Simulation summary

Calculations on HgAl2GeAs4 (I-42m, #121) (temperature: 600, bands: hse06, carriers: electrons, doping: 19) with AMSET without the carriers' screening of phonons (r²SCAN's bands fitted to HSE06's, with spin-orbit coupling) yield a polar optical phonon (POP) fraction of intrinsic electron scattering at 600 K of 92 %, a 1/τ_POP (electrons, pure crystal, 600 K) of 19.3 per ps and a S (AMSET, ne = 10¹⁹ cm⁻³, T = 600 K) of -175 uV/K.

Calculations on Cu2SiTe3 (Pnma, #62) with HSE06 yield a calculated band-gap energy of 1.25 eV.

With PBE0, we obtain for Lu2HfO5 (Cmcm, #63) a ΔEf of -3.67 eV/atom.

Calculations on ordered ScPd2Sn0.5Ge0.5 (P4/mmm, #123) with PBEsol yield a volume of 16.4 Å^3/atom.

With r²SCAN+rVV10, we obtain for a (11-1)-oriented K5Re(CN)6 surface (C2/m, #12) a surface energy of 0.43 J/m2.

With r2SCAN, we obtain for β-copper aluminum oxide a ΔEf of -2.09 eV/atom.

With r²SCAN+U, we obtain for spinel manganese chromite a volume of 10.8 Å^3/atom. Experimentally, it has a volume of 10.72 Å³/atom (diffraction).

Calculations on Sr2Ti3SnO9 (Pm, #6) with r2SCAN yield a ΔEf of -3.11 eV/atom.

With r2SCAN, we obtain for Gd9Ti6NbO28 (R-3m) a ΔEf of -3.56 eV/atom.

With Eliashberg theory (on r²SCAN's linear response, with PBEsol's spin-orbit correction), we obtain for Lu2Sc2SiBiTe2 (C2/m, #12) (spin-orbit: if heavy) a superconducting critical temperature Tc (isotropic Migdal–Eliashberg, r2SCAN, with any spin–orbit coupling correction) of 0.0 K, an anisotropic Eliashberg Tc with the r2SCAN functional (incl. SOC correction, if any) of 0.0 K, an EPC constant λ (r2SCAN, SOC-corrected where applicable) of 0.20, a logarithmic average phonon frequency ω_log in r2SCAN, including any spin-orbit correction of 14.6 meV, a Sommerfeld coefficient γ (r2SCAN, SOC-corrected where applicable) of 7.27 mJ/(mol K²) and a λ⟨ω²⟩ of 72 meV².

With r²SCAN+rVV10, we obtain for BaSbO3 (R-3, #148) a ΔEf of -2.28 eV/atom.

Calculations on a (201)-oriented Ti4CO2 surface (Cmmm, #65) with r2SCAN yield a surface energy of 1.52 J/m2.

Calculations on the (110) surface of TiNb2C3 (I4/mmm) with r2SCAN yield a surface energy of 1.65 J/m2.

Calculations on Hg2Be9Te9 (P3m1) with r2SCAN yield a D_calc of 5.59 g/cc, a signed distance to the hull of all other phases (positive above) of 39 meV/atom and an E_coh of 3.16 eV/atom.

Calculations on BeGaHfN3 (Cc) with r2SCAN yield a total magnetic moment per atom of 0.00 μB per atom.

Calculations on CaCu2SnGeTe4 (R3m, #160) with r2SCAN yield an electronic dielectric constant of 20.51.

Calculations on Na2BiNbO6 (P2_1/c, #14) with HSE06 yield a calculated smallest direct gap of 2.71 eV and a D_calc of 6.06 g/cc.

Calculations on CuGaGeSiAs4 (I-4) with HSE06 yield a calculated smallest direct gap of 1.07 eV and a D_calc of 5.11 g/cc.

With HSEsol, we obtain for TcAlSi (P4/nmm) a total magnetic moment per atom of 0.00 μB per atom.

With r2SCAN, we obtain for In2MoS2 (P6_3/mmc, #194) a transport spin polarisation Pt (negative for minority spin) of 0.00 %, a smallest principal value of the plasma frequency tensor of 2.75 eV, a largest principal plasma frequency of 7.55 eV, a ρλ figure of merit of 14.6 10⁻¹⁶ Ω m², a best-axis resistivity scaling figure of merit ρ0 × λ of 10.9 10⁻¹⁶ Ω m² and a resistivity times electron mean free path along the axis where the product is largest of 45.8 10⁻¹⁶ Ω m².

Calculations on TlAgBi2SnSe2S3 (R3m, #160) with r²SCAN+rVV10 yield a D_calc of 7.23 g/cc, a signed distance to the hull of all other phases (positive above) of 33 meV/atom and an E_coh of 3.29 eV/atom.

With anisotropic Eliashberg theory in r²SCAN, we obtain for tricopper silicide (Cu3Si) (P6_3/mmc, #194) an anisotropic Eliashberg Tc with the r2SCAN functional (incl. SOC correction, if any) of 0.0 K.

With r²SCAN, for the best-conducting or the mean polarisation, we obtain for CaPtBi (F-43m) a first plasmon energy Ep (best-conducting or mean polarisation) of 1.13 eV.

Calculations on Hg5Zn7S12 (I-4, #82) with r²SCANh yield a static εr of 12.2.

Calculations on hexagonal Ge2Sb2Te5 (P-3m1) with r²SCAN+D4 yield a visible light transmission (VLT) at 10 nm film thickness of 9 %, an energy width of the hyperbolic regime of 0.00 eV, a chroma √(a*² + b*²) of 1, a color coordinate L* of 87, a CIE a* of -1 and a b* color value (+ yellow, − blue) of -1.

Calculations on Tl2BaHfTe4 (I-42m, #121) with HSEsol yield a static εr of 18.6.

Calculations on MgCo2O4 (Fd-3m) (temperature: 300) with Boltzmann equation in r²SCAN yield an average lattice thermal conductivity at room temperature from the Boltzmann transport equation with r2SCAN of 64.19 W m⁻¹ K⁻¹, a lattice contribution to the thermal conductivity along the least conducting axis at room temperature, calculated by solving the BTE with the r²SCAN functional of 64.19 W m⁻¹ K⁻¹, a lattice thermal conductivity anisotropy ratio κ_max/κ_min at room temperature (BTE, r2SCAN) of 1.00, a mean phonon Γ/ω at room temperature (r2SCAN BTE) of 0.39 % and a coherence fraction κC/(κP + κC) at room temperature from r2SCAN BTE calculations of 1.68 %.

Calculations on NaCuAl2Te4 (Pmn2_1, #31) with r²SCAN+rVV10 yield a total magnetic moment per atom of 0.00 μB per atom.

With r²SCANh, we obtain for Nb8SiO22 (C2, #5) a static εr of 25.1.

Calculations on ordered Ga0.5Al0.5N (I-42d, #122) (temperature: 300, mass of: Al, mass: 65.4) with Boltzmann equation in PET-MAD, on a structure that the potential relaxed and DFT didn't, with Al's mass set to 65.4 yield a wave-like tunneling fraction of κL at room temperature from the Boltzmann transport equation with a machine learning potential and one element's atomic mass altered of 0.53 %, a relative contribution of four-phonon processes to the scattering of heat-carrying modes at room temperature, from the Boltzmann transport equation with a machine-learned potential and one element's atomic mass modified of 4.4 %, a mean free path Λ50 at which the normalized cumulative κ_lat reaches 0.5 (BTE with an ML potential, one element's mass modified, T = 300 K) of 236.6 nm, a phonon BTE thermal conductivity in the a direction at room temperature from an ML potential with a modified mass for one atomic species of 171.60 W m⁻¹ K⁻¹, a b-axis lattice thermal conductivity κ_lat at room temperature with mass substitution on one element (machine-learned interatomic potential, phonon BTE) of 171.60 W m⁻¹ K⁻¹ and a lattice thermal conductivity along the c axis at room temperature (BTE, machine-learning potential) with the atomic mass of one element changed of 154.88 W m⁻¹ K⁻¹.

With HSEsol, we obtain for cubic boron antimonide a static εr of 10.7.

With r²SCAN+rVV10, we obtain for RhIrSe3 (P2_1/c, #14) a D_calc of 9.55 g/cc, a signed distance to the hull of all other phases (positive above) of 21 meV/atom and an E_coh of 4.73 eV/atom.